SnSi2CGe2 [P3m1], (11-20) surface, 7.6 Å film
functional: r2SCAN meta-GGA
surface energy σ: 1.25 J/m^2

cubic cadmium selenide(110) surface [F-43m], 8.7 Å film
functional: GGA-PBE
calculated minimum direct band gap: 1.348 eV
observed: bulk CdSe (zincblende, F-43m): band gap = 1.7 eV (300 K)

chalcopyrite copper indium sulfide [I-42d]
functional: r2SCAN meta-GGA
remark: doubtful: it includes the strain energy of another functional's geometry
formation energy per atom: -0.65 eV atom⁻¹
observed: formation enthalpy = -222 kJ/mol (give or take 0.034, from 902 to 1,110 K, by Knudsen-cell mass spectrometry)

ordered Ga0.6In0.4Sb(11-20) surface [R3m], 6.7 Å film
functional: GGA-PBEsol
mean distance to the closest neighbouring atom: 2.698 Å
height difference between the highest and lowest nuclei in the film: 5.231 Å
shortest interatomic distance: 2.628 Å

vanadium bismuth antimonide V6Bi3Sb [R3m]
functional: optB86b-vdW
remark: doubtful: it includes the strain energy of another functional's geometry
energy relative to the composition-weighted average of V3Sb2 and V3Bi2 in their R-3m forms: 12.63 meV atom⁻¹

Sn3Si2GeO12 [P2]
functional: PBEsol+D3(BJ)
remark: doubtful: it includes the strain energy of another functional's geometry
energy relative to the composition-weighted average of SnSiO4 and SnGeO4 in their P2 forms: -22.19 meV atom⁻¹

rutile VO2 [P42/mnm], Cl substituting for O, 1 in 16
functional: GGA-PBEsol
DOS within ~0.4 eV of EF: 0.520 states/eV per atom
spin polarization around the Fermi energy: 58.90 %
net spin magnetization integrated over the cell: 6.998 Bohr magnetons
largest on-site spin moment: 0.903 Bohr magnetons

ordered In0.4Al0.6Sb(11-20) surface [R3m], 4.5 Å film
functional: DFT-LDA
electron affinity: 3.91 eV

wurtzite gallium arsenide
functional: GGA-PBE
length of lattice vector a: 4.066 Å
length of lattice vector c: 6.698 Å
observed: a = 3.989, c = 6.564 Å (powder)

ordered PbS0.5Se0.5 [R-3m], V_{S}×, 28-atom cell
functional: GGA-PBE
mean radial shift ⟨Δr⟩ of the defect's first neighbours (negative if inward): -0.015 Å
maximum host-atom displacement: 0.071 Å

Ir3Ge7-type molybdenum antimonide, Ge_{Sb} (7-fold site), 1 in 28
functional: GGA-PBEsol
ΔE_sub: 0.53 eV

In6AsP2Sb3 [P31m], (10-10) surface, 13.4 Å film
functional: r2SCAN+D4
calculated VBM–CBM gap: 0.70 eV